DFT results

GGA-PBEsol predicts that Ru2PtPdNi4 (space group Pmm2, no. 25) (on the lattice of Fe2PtPdNi4) has a near-Fermi-level density of states (DOS, window half-width ≈ 0.2 eV) of 1.605 states/eV per atom.
SG4 predicts that Sc2ZnCoGa4 (space group Amm2, no. 38) has a near-Fermi-level density of states (DOS, window half-width ≈ 0.2 eV) of 0.391 states/eV per atom.
rMS-RPBEl predicts that Nb2RuCo3 (space group R-3m, no. 166) (+3% biaxial strain in the (0001) plane) has a near-Fermi-level density of states (DOS, window half-width ≈ 0.2 eV) of 1.508 states/eV per atom.
SevenNet-l3i5 (machine-learned potential) gives Zr3Fe2Ni (space group I4/mmm, no. 139) a lowest ω_opt(Γ) (< 0 if imaginary) of 54.74 cm⁻¹.
GGA-PBEsol gives MgZrNi4 (space group F-43m) a ν_H of 0.296, a polycrystalline P-wave velocity of 6.073 km s⁻¹, a shear sound speed (polycrystalline) of 3.267 km s⁻¹ and a Debye temperature from elastic wave velocities of 462.4 K.
r²SCAN predicts that Mn4SnSb3 (space group P-6m2, no. 187) (spins up-up-down) has a magnetic moment per atom of 0.68 μB per atom.
HSE gives InB4NP4 (space group R3m) an atomic volume of 12.6 A^3/atom.
r2SCANh gives Ca3CdO4 (space group Pmmm) an energy at which optical absorption first reaches 10 per micrometre of 4.850 eV, a reflectance at 589 nm of 10.31 %, a 589 nm refractive index of 1.946, an imaginary part of the refractive index at 589 nm of 0.000, a 193 nm refractive index of 2.361 and an imaginary part of the refractive index at 193 nm of 0.555.
GGA-PBEsol gives NaScO2 (space group P63/mmc) a polycrystalline shear modulus in the Voigt-Reuss-Hill approximation of 65.53 GPa, a VRH-averaged elastic modulus E of 164.1 GPa, an elastic constant C11 of 274.2 GPa, an elastic constant C12 of 69.31 GPa and an elastic constant C13 of 33.84 GPa.
MACE-MPA-0 (machine-learned potential) predicts that Cs2SnO2 (space group P-1, no. 2) (remark: without LO-TO splitting) has a highest optical phonon frequency at Γ of 509 cm⁻¹.
HSE predicts that ScMo2AlIn3 (space group Cmmm, no. 65) (Cmmm order with 25% unlike pairs) (remark: doubtful: it includes the strain energy of another functional's geometry) has an energy per atom referenced to the Fmm2 atomic arrangement of -12.49 meV/atom.
HSE predicts that manganese(II) nitride (Mn3N2) (space group I4/mmm, no. 139) has a magnetic moment per atom of 1.91 μB per atom.
r2SCANh gives Hf2Pt2S3Se5 (space group P3m1) a calculated band-gap energy of 1.00 eV.
WC predicts that MoIr3Pt4 (space group I4/mmm) has a near-Fermi-level density of states (DOS, window half-width ≈ 0.2 eV) of 1.174 states/eV per atom.
PET-OMat-S (machine-learned potential) predicts that Hg3TeSe2 (space group Cmc21) (-1% uniaxial strain along [001]) has an atomic volume of 32.6 A^3/atom.
rVV10 gives C30H15IN9 (space group P1, no. 1) (at 2 GPa) an a-axis lattice constant of 6.642 Å, a cell length b of 7.198 Å, a cell length c of 13.48 Å, a density of 1.793 g cm⁻³, an average nearest-neighbor distance of 1.187 Å and a minimum first-shell distance around I of 2.102 Å. In experiments on C30H15IN9 (P1), a = 7.168, b = 7.629, c = 13.68 Å (single crystal, 293 K, single-crystal X-ray diffraction, on the paper's own axes).